plumbous fluoride (PbF$_2$) in Fm$\bar{3}$m, No. 225 by HSE06@PBE → calculated VBM–CBM gap 5.74 eV [lab value: band gap = 5.0 eV (cubic)]
Ga1 In1 S1 Se1 in P3m1, No. 156, two-dimensional crystal, 2-layer slab by PBE+D3(BJ) → calculated VBM–CBM gap 1.30 eV
Ge1 O6 Si1 Sn1 in P1, No. 1 by DFT (PBE) → calculated VBM–CBM gap 2.86 eV
Cu2 O5 Se1 in C2/m, No. 12 by revPBE+D3(BJ) → calculated VBM–CBM gap 0.00 eV
ordered In$_{0.5}$Ga$_{0.5}$S in Pmn2$_1$, No. 31, (100) slab, 5.7 Å thick by DFT (PBEsol) → calculated VBM–CBM gap 0.71 eV
Ga3 S2 Se1 in C2/m, No. 12, two-dimensional crystal, 2-layer slab by HSE06@PBE → calculated VBM–CBM gap 2.59 eV
naquite (iron monosilicide), (001) slab, 15.6 Å thick by DFT (PBE) (remark: doubtful) → calculated VBM–CBM gap 0.00 eV [lab value: bulk FeSi (B20 (ε), P213): band gap = 0.05 eV]
ordered InP$_{0.4}$As$_{0.6}$ in R3m, No. 160, (11$\bar{2}$0) slab, 8.6 Å thick by DFT (PBE) → calculated VBM–CBM gap 0.95 eV [lab value: InP0.4As0.6 (alloy, F-43m): band gap = 0.79 eV (film, 77 K, photoluminescence)]